First-principles data

compound, space group, system, measured, method, remark, calculated lowest direct band-gap energy E_dir [eV]
inverse spinel MgGa2O4, "Imma, No. 74", -, -, HSE06@PBE, -, 4.460
LiNbO3, "P21/c, No. 14", -2.25% uniaxial strain along [100], "unstrained LiNbO3 (R3c): smallest direct gap = 3.9 eV (single crystal, 298 K, direct transition)", HSE06, -, 4.932
α-Mg3Sb2, -, -1.5% biaxial strain in the (0001) plane, -, GLLB-SC, -, 2.215
WMoS4, P-6m2, -, "WMoS4 (alloy, P63/mmc): smallest direct gap = 1.92 eV (80 K, reflectance)", GFN1-xTB (tight binding), doubtful: it relaxed to a cell whose proportions differ from the given one's by over 8%, 1.124